According to DFT (PBEsol), InBAsSb [Pm] has an energy of formation of 0.33 eV/atom.
According to DFT-LDA, PtCoPd [P3m1] has a net moment of 0.86 μB/atom.
According to DFT (PBE), Cs$_3$CoBr$_5$ [I4/mcm] has a volume of 41.6 Å³/atom. Measurements on it find a volume of 37.39 Å³/atom (diffraction).
At the PET-OMat-S+D3(BJ) (machine-learned potential) level, MoSeTe [P$\bar{6}$m2] ((0001) biaxial strain, ε = +1.5%) shows an energy relative to the unstrained cell of 5.404 meV/atom and a mean in-plane stress, positive in tension of 2.561 GPa.